First-principles data

At the DFT (r2SCAN) level, Au2SiSe3 (Cmc2_1) (fixed Ag2SiSe3 cell) shows a theoretical minimum direct band gap of 1.767 eV.
According to PET-OMat-S (machine-learned potential), LiNbFeSn (F-43m) has a wavenumber of the lowest-lying optical phonon at the Brillouin zone centre (negative if imaginary) of 188.2 cm-1.
According to PBEsol+DMFT, RhCu7 (P2/m) has a maximum PM-phase persistent d-shell moment of 0.145 μB, a max. instantaneous d moment of 1.135 μB and a m*/m_band of 1.112.
According to DFT-PBEsol, ordered Mg0.5Cd0.5H2F4 (F222) has a theoretical minimum direct band gap of 5.526 eV.
According to MS-PBEl, ordered Ge2.5Si0.5C2 (R3m) has a mean density of states in a window of roughly ±0.2 eV centred on EF of 0.276 states/eV per atom.
According to DFT-PBEsol, Ca2NiCu3Ga4 (P-4m2) has a wavenumber of the lowest-lying optical phonon at the Brillouin zone centre (negative if imaginary) of 56.11 cm-1.
At the DFT-PBEsol level, Fe7Pt3PdNi3 (P4mm) shows a wavenumber of the lowest-lying optical phonon at the Brillouin zone centre (negative if imaginary) of 39.02 cm-1.
According to SevenNet-l3i5 (machine-learned potential), Sr4Sc2C (I4_1/amd) (remark: without LO-TO splitting) has an ω_max(Γ) of 378 cm-1.
At the DFT (LDA) level, MgZrIrIn (F-43m) shows a theoretical minimum direct band gap of 1.198 eV.
At the hybrid DFT (HSE06) level, Sr2BiSbO6 (R-3) (fixed Ca2BiSbO6 cell) shows a lowest photon energy hν with α ≥ 10 μm⁻¹ of 4.253 eV, a R at 589 nm of 12.09 %, a refractive index n (λ = 589 nm) of 2.066, a k (589 nm) of 0.000, a refractive index n (λ = 193 nm) of 2.314 and a k (193 nm) of 0.758.
According to DFT-PBEsol, SrAg5 (F-43m) has a mean density of states in a window of roughly ±0.2 eV centred on EF of 0.501 states/eV per atom, a Voigt–Reuss–Hill shear modulus of 19.60 GPa, a modulus of elasticity (Hill average) of 54.24 GPa, a second-order elastic constant C11 of 99.58 GPa, a second-order elastic constant C12 of 66.92 GPa and a second-order elastic constant C44 of 22.14 GPa.
According to DFT-PBEsol, ScPt2Cd (P4/mmm) has a formation energy per atom of -0.85 eV/atom.
At the DFT (LDA) level, CoAg2AuIn2 (P-4m2) (on the lattice of CoPd2AuIn2) shows a mean density of states in a window of roughly ±0.2 eV centred on EF of 0.437 states/eV per atom.
According to DFT (r2SCAN), Hf3AuCu2Zn3 (P-62m) has a mean atomic volume of 16.4 Å^3/atom.
According to hybrid DFT (HSE06), Au4SnSb (P4mm) has a mean density of states in a window of roughly ±0.2 eV centred on EF of 0.286 states/eV per atom.
At the r2SCAN+D3(BJ) level, C10F22 (P-1) shows a formation energy per atom of -1.59 eV/atom.
According to rev-vdW-DF2, Cu2CdSnO4 (C2) has a R at 589 nm of 24.67 %, a refractive index n (λ = 589 nm) of 2.250, a k (589 nm) of 1.177, a refractive index n (λ = 193 nm) of 1.364 and a k (193 nm) of 1.071.
At the DFT-PBEsol level, In3PtAu2 (P4/mmm) shows a formation energy per atom of -0.19 eV/atom.
At the r2SCAN+D3(BJ) level, In2Ga2SSe3 (Pm) (-1.2% biaxial strain in the (001) plane) shows a hole eff. mass (directional harmonic avg.) of 0.337 m0, a total energy per atom referenced to zero strain of 2.578 meV per atom and a mean biaxial stress (tension positive) of -1.280 GPa.
According to DFT (r2SCAN), Pb3ZnSe2Te2 (Pmm2) (remark: doubtful: two programs disagree under PBEsol) has a density of 7.327 g/cm3.
According to MACE-MPA-0 (machine-learned potential), MnCo4Pd4 (I4/mmm) has a bulk elastic modulus of 166 GPa.
At the SCAN+rVV10 level, Ba2ZnSn (Imm2) (remark: doubtful) shows a mean density of states in a window of roughly ±0.2 eV centred on EF of 0.748 states/eV per atom.
At the DFT (r2SCAN) level, C13H11Br2N2Sb (Cm) (remark: doubtful: two programs disagree under PBEsol) shows a mean atomic volume of 13.1 Å^3/atom. Experimentally, it has a volume of 12.23 Å³/atom (120 K, diffraction).
According to mBEEF, Mg4IrPtAl2 (P-6m2) (under an applied pressure of 4 GPa) has a mean density of states in a window of roughly ±0.2 eV centred on EF of 0.419 states/eV per atom.